With GGA-PBEsol, we obtain for fluorite-type LuH2 (Fm-3m) an average volume per atom of 10.2 Å3/atom. When LuH2 (Fm-3m) is measured, the volume is 10.62 Å³/atom (diffraction).
Calculations on VCuCl2F (#12) (at 3 GPa) with GGA-PBEsol (remark: doubtful: it relaxed to a cell whose proportions differ from the given one's by over 8%) yield an average volume per atom of 16.0 Å3/atom.